Q: What does PBEsol give for CaMgNi4 in F-43m?
A: The density of states within about 0.4 eV of the Fermi level is 0.908 states/eV per atom.

Task: estimate the PBEsol result for a neutral Ga-on-In antisite (site 1 of 2) in In2GaAlN4 in I-4 (32-atom cell).
Answer: mean outward shift of the defect site's first shell of neighbours -0.144 Å and largest shift of a host atom 0.146 Å

Q: What does PBE give for a (110)-oriented surface of Ta-Cu-Al compound Ta2CuAl in Pmmm, #47 (4.6 Å thin film)?
A: The mean distance to the nearest neighbour is 2.688 Å, the distance between the film's outermost nuclei is 3.282 Å and the shortest distance between two atoms is 2.647 Å.

Q: What does r²SCAN+rVV10 give for a sheet of WMoSe4 in Pmmn (3 layers)?
A: The electron affinity is 4.04 eV.

In experiments on Bi2Se3 (tetradymite-type, 6 quintuple layers, R-3m), the optical gap is 0.5 eV (few layers, film, 6 layers, optical absorption).
Task: estimate the LDA result for a two-dimensional crystal of rhombohedral Bi2Se3 (layer number N = 1).
Answer: calculated smallest direct gap 1.240 eV

Task: estimate the PBEsol result for a (0001)-oriented surface of akimotoite (MgSiO3) (9.1 Å thin film) (remark: doubtful: it includes the strain energy of another functional's geometry).
Answer: surface energy 1.08 J/m²

Q: What does PBEsol give for In3Ga3Sb2As4 in Cm, #8?
A: The formation energy is -0.16 eV per atom.

Task: estimate the PET-OMAD-S (machine-learned potential) result for a neutral Ca vacancy (next to 4 Ca and 12 Mg) in SrCa3Mg8 in P3m1 (36-atom cell, from the pure elements).
Answer: formation energy 1.58 eV

Q: What does PBE give for GaAl2As3 (gallium aluminum arsenide) in Imm2, #44?
A: The volume is 23.6 Å³ per atom.

Q: What does PBE give for the (010) surface of PtNiGe2 in P21/m (5.4 Å film)?
A: The work function is 4.71 eV.

Task: estimate the PBEsol+U result for NbVCO(11-20) in R3m, #160 (9.1 Å thin film).
Answer: density of states within about 0.2 eV of the Fermi level 0.566 states/eV per atom

Task: estimate the r2SCAN result for a Zn-for-Ga substitution in GaAl3As3Bi in R3m, #160 (1 out of 4).
Answer: calculated widest gap near the Fermi level 0.357 eV and calculated gap between filled and empty levels 0.000 eV